Computed values

Q: What does SevenNet-l3i5 (machine-learned potential) give for tetragonal CaFe₂PAs in I4mm, #107?
A: The lowest zone-center optical phonon frequency (negative if imaginary) is 142.3 cm⁻¹.

Q: What does DFT-PBEsol give for Sc2InN3 in P-3m1?
A: The calculated smallest valence-to-conduction band gap at the same k-point is 2.056 eV.

Q: What does DFT-PBE give for alpha-PbO2-type SnO2 in Pbcn?
A: The volume is 12.2 Å3/atom.
In the lab, SnO2 (P42/mnm) shows a volume of 11.91 Å³/atom (diffraction).

Task: estimate the optB88-vdW result for the point defect Cl_Se (site 3 of 3) in trigonal HfTiSSe₃ in P3m1, #156 (sublattice concentration 1/12).
Answer: electronic DOS in a window of about ±0.4 eV centered on the Fermi energy 0.265 states/eV per atom

Q: What does DFT-PBEsol give for rhombohedral SnCdTe₂ in R3̄m, #166?
A: The lattice constant a is 4.365 Å, the unit-cell edge length c is 21.05 Å, the ρ_calc is 6.976 g/cm3, the mean nearest-neighbour distance is 3.046 Å and the minimum distance between any two atoms is 3.022 Å.

Q: What does SevenNet-l3i5+D3(BJ) (machine-learned potential) give for monoclinic CuTe₂Cl in P2₁/c, #14?
A: The volume is 25.7 Å3/atom.
Measurements on it find a volume of 27.39 Å³/atom (diffraction).

Q: What does DFT-PBE give for cubic LaB₆(111) in Pm3̄m, #221 (11.9 Å slab)?
A: The calculated VBM–CBM gap is 0.00 eV.

Q: What does SevenNet-0 (machine-learned potential) give for trigonal Al₅GaP₃As₃ in P31m, #157?
A: The formation energy from the elements is -0.54 eV per atom.

Q: What does DFT-PBEsol give for trigonal Al₆SbP₂As₃ in P31m, #157?
A: The volume is 23.0 Å3/atom.

Q: What does MACE-MPA-0 (machine-learned potential) give for the point defect Ti_Nb in sulvanite Cu₃NbS₄ (sublattice concentration 1/4)?
A: The ΔE_sub is -0.64 eV.

Q: What does PBE0@PBE give for a thin (001)-oriented layer of SiO₂ (ca. 9 Å thick, outermost oxygen exchanged for sulfur)?
A: The electron affinity χ is 3.34 eV.

Q: What does PET-OMat-S (machine-learned potential) give for the neutral point defect V_Ga (next to 1 N) in trigonal Ga₂Al₂N₃As in P3m1, #156 (relative to the pure elements, supercell of 32 atoms)?
A: The formation energy is -1.92 eV.

Task: estimate the HSE06@PBE result for a sheet of β-InSe in P63/mmc (3 layers).
Answer: calculated smallest valence-to-conduction band gap at the same k-point 1.448 eV
When bulk InSe (P63/mmc) is measured, the band gap is 1.34 eV (single crystal, 17 K, optical absorption edge).

Q: What does PBE0@PBE give for rhombohedral CdMgSSe in R3m, #160?
A: The calculated widest band gap in the vicinity of the Fermi level is 3.189 eV and the calculated ε(lowest unoccupied) − ε(highest occupied) is 3.189 eV.

Task: estimate the DFT-PBE result for a neutral Ta-on-Nb antisite (site 1 of 3) in TaNb5N6 in Pmm2 (24-atom cell).
Answer: mean outward relaxation of the nearest neighbours around the defect -0.009 Å and maximum displacement of a host atom from its unrelaxed position 0.010 Å

Q: What does DFT-PBEsol give for PdPtGeSi in Pmn21?
A: The electronic DOS in a window of about ±0.4 eV centered on the Fermi energy is 0.270 states/eV per atom and the mixing energy relative to Pd₂GeSi and Pt₂GeSi in the Pmn21 structure is -17.15 meV/atom.

Q: What does GFN1-xTB (tight binding) give for the point defect P_Si (site 5 of 5) in hexagonal CSi₅ in P6̄m2, #187 (sublattice concentration 1/30) (remark: doubtful: this method may have relaxed the cell to another structure than the given one)?
A: The electronic DOS in a window of about ±0.4 eV centered on the Fermi energy is 0.168 states/eV per atom.

Task: estimate the DFT (LDA) result for a neutral Se vacancy in Ga4TeSeS2 in R3m (32-atom cell, from the pure elements).
Answer: formation energy 2.94 eV

Task: estimate the revTPSS result for the point defect Sn_Si (9-fold site) in monoclinic TiPdSi₂ in P2₁/m, #11 (x_Sn = 12.5%).
Answer: electronic DOS in a window of about ±0.4 eV centered on the Fermi energy 0.516 states/eV per atom

Q: What does DFT-PBEsol give for orthorhombic YSc₂InAlN₅(010) in Imm2, #44 (4.6 Å slab)?
A: The IP is 3.82 eV.

Task: estimate the DFT-r2SCAN result for hexagonal Nb₃Te₄(0001) in P6₃/m, #176 (9.1 Å slab).
Answer: calculated VBM–CBM gap 0.00 eV
In experiments on bulk Nb3Te4 (Nb3Te4 type, P63/m), the band gap is 0 eV (a metal, no gap).

Q: What does DFT-PBE give for the point defect Sr_La (4-fold site) in tetragonal La₃Si₂ in P4/mbm, #127 (sublattice concentration 1/18)?
A: The ΔE_sub is 0.29 eV.

Task: estimate the DFT-r2SCAN result for the neutral point defect Liᵢ in monoclinic ordered Na₀.₅Li₀.₅Ga₄ in C2/m, #12 (relative to the pure elements, supercell of 30 atoms).
Answer: formation energy -0.17 eV

Task: estimate the MACE-MPA-0 (machine-learned potential) result for monoclinic Pb₆SSe₅ in C2/m, #12.
Answer: formation energy from the elements -0.57 eV per atom

Task: estimate the PET-MAD-S 1.6 (machine-learned potential) result for monoclinic MgZn₃S₃Se(010) in Cm, #8 (7.8 Å slab).
Answer: surface energy σ 0.47 J/m2

Q: What does DFT (LDA) give for Ge substituting for Sb in Al4Sb3As in P-43m (1 in 12) (remark: doubtful: it includes the strain energy of another functional's geometry)?
A: The ΔE_sub is 0.81 eV.

Q: What does DFT-PBEsol give for orthorhombic HfTiNbN₃(010) in Imm2, #44 (8.7 Å slab)?
A: The mean nearest-neighbour distance is 2.125 Å, the slab thickness d between the centres of the outermost atoms is 6.833 Å and the minimum distance between any two atoms is 2.081 Å.

Task: estimate the DFT-PBE result for rhombohedral ordered InP₀.₅Sb₀.₅ in R3m, #160 (remark: without LO-TO splitting).
Answer: highest phonon wavenumber at q = 0 (without LO–TO splitting) 282 cm⁻¹

Task: estimate the DFT-r2SCAN result for monoclinic Hf₂TiIrSi₄ in Pm, #6.
Answer: lattice constant a 5.029 Å, cell parameter along the b axis 3.783 Å, unit-cell edge length c 6.561 Å and β (conventional cell) 92.17 degrees

Q: What does PW91 give for cubic PtPdSi in F4̄3m, #216?
A: The electronic DOS in a window of about ±0.4 eV centered on the Fermi energy is 0.390 states/eV per atom.

Q: What does revPBE give for CaMgTi4O8 in Amm2?
A: The net magnetization is 0.04 μB/atom.

Task: estimate the DFT-r2SCAN result for monoclinic ordered GaP₀.₂As₀.₈ in Cm, #8.
Answer: lattice constant a 13.18 Å, cell parameter along the b axis 3.978 Å and unit-cell edge length c 9.737 Å